[r2SCAN meta-GGA] Ge3N4 (germanium nitride) (space group P-43m, No. 215): net magnetic moment = 0.00 μB/atom
[DFT (PBEsol)] B20 manganese monosilicide (210): work function = 4.63 eV
[r2SCAN meta-GGA] LiBa3RuNb4O15 (space group Cm, No. 8): formation energy = -2.84 eV/atom
[r2SCAN meta-GGA] CuRuO3 (copper ruthenium oxide) (space group Imm2, No. 44): net magnetic moment = 0.30 μB/atom
[r2SCAN meta-GGA] YCu3Ge2 (space group Cmcm): volume = 15.8 Å³/atom
[r2SCAN meta-GGA] intermetallic FePd2Au (space group I4/mmm, No. 139): volume = 15.0 Å³/atom
[r2SCAN meta-GGA] BiGaO3 (bismuth gallium oxide) (space group Cmcm, No. 63): formation energy = -1.58 eV/atom
[rev-vdW-DF2] ClF3 (space group Cmc21): volume = 15.3 Å³/atom; vs experimental value: ClF3 (P21/c): volume 16.09 Å³/atom (diffraction)
[r2SCAN meta-GGA] Nb2Cu2B (niobium copper boride) (space group P21/m, No. 11): formation energy = -0.28 eV/atom
[an optimally tuned hybrid (PBE-based, with a spin-orbit correction)] In2Se2S (space group Cc, No. 9): calculated excess of the least direct gap over the band gap, by the optimally tuned hybrid = 0.00 eV
[PBEsol+DMFT at 600 K with U = 8.4 eV] santarosaite (copper metaborate), u: 8.4, double counting: following, bands: pbesol, kelvin: 600: magnetic ions' share of the states at the poorer edge of the gap by DMFT, taken as 0 if there is no gap or a wide band sets it = 43 %
[r2SCAN+rVV10] Cs3(AsF6)F (space group P4/mbm): net magnetic moment = 0.00 μB/atom
[r2SCAN meta-GGA] Y5Ni2 (space group C2/c): density = 5.19 g/cm³, energy above competing phases = 6 meV/atom, cohesive energy = 4.50 eV/atom, states at Fermi level = 1.13 per eV per atom
[r2SCAN meta-GGA] intermetallic Ca2RuIn (space group P3m1, No. 156): volume = 26.8 Å³/atom
[r2SCAN meta-GGA] Cs2ZnSn (space group Cmcm), temperature: 300, doping: 20: complexity factor with 10²⁰ electrons per cm³ at 300 K = 2.4, ratio of the best axis's peak power factor with electrons at 300 K to the worst axis's at that doping = 6.4, complexity factor with 10²⁰ holes per cm³ at 300 K = 2.2, ratio of the best axis's peak power factor with holes at 300 K to the worst axis's at that doping = 6.9
[r2SCAN+rVV10] Hf6AlP2 (hafnium aluminum phosphide) (space group P-62c, No. 190): density = 11.61 g/cm³, energy above competing phases = 31 meV/atom, cohesive energy = 6.50 eV/atom, states at Fermi level = 0.24 per eV per atom